Calculated properties

At the optB88-vdW level, Sc4SSeTe4 [Cm] (remark: doubtful) shows a mean electron mass of 0.62 electron masses.
At the LAK level, orthorhombic MoW3Te8 [No. 44] ((010) biaxial strain, ε = -1%) (remark: doubtful) shows a mean electron mass of 0.45 electron masses.
According to vdW-DF3-opt1, cubic MgZnC [No. 216] has a volume of 12 Å³ per atom.
According to HSEsol, NiWO4 [P2/c] (spins parallel) has a computed band gap of 3.1 eV. Experimentally, NiWO4 (monoclinic wolframite, P2/c) has a band gap of 3.0 eV (powder, 300 K, optical absorption).
At the HSE06 level, Sn4Cd2S3Te3 [Pm] shows a computed band gap of 0.2 eV.
At the PBEsol level, trigonal Hf5TaNbC3 [No. 156] shows a density of states within about 0.2 eV of the Fermi level of 0.578 states/eV per atom.
At the MACE-MPA-0 (machine-learned potential) level, rhombohedral Ga3Al5N7As [No. 160] shows a shear modulus (Hill average) of 74.72 GPa, a Young's modulus (Hill average) of 192.9 GPa, an elastic constant C11 of 266.6 GPa, an elastic constant C12 of 91.27 GPa, an elastic constant C13 of 93.48 GPa and an elastic constant C33 of 296.8 GPa.
At the PET-OMat-S (machine-learned potential) level, tetragonal V4Co5Sb5 [No. 82] ((100) biaxial strain, ε = -1%) shows a volume of 17 Å³ per atom.
At the r2SCAN level, V5Se4 [I4/m] (at 4 GPa) shows a density of states within about 0.2 eV of the Fermi level of 0.658 states/eV per atom.
According to r2SCAN, NiFe2Se4 [C2/m] (-2.25% biaxial strain in the (001) plane, other dimensions held) has a density of states within about 0.2 eV of the Fermi level of 0.501 states/eV per atom, a spin polarisation near the Fermi level of 9.68 %, a largest spin moment on one atom of 2.763 μB, an energy relative to the unstrained cell of 7.193 meV/atom and a mean in-plane stress, positive in tension of -3.213 GPa.
According to rev-vdW-DF2, monoclinic AuCl3 [No. 14] ((001) biaxial strain, ε = +3%) (remark: doubtful) has a hole mass (harmonic mean over directions) of 2.304 m_e.
At the PBEsol level, monoclinic HgMoO4 [No. 13] shows an energy of formation of -1.5 eV per atom.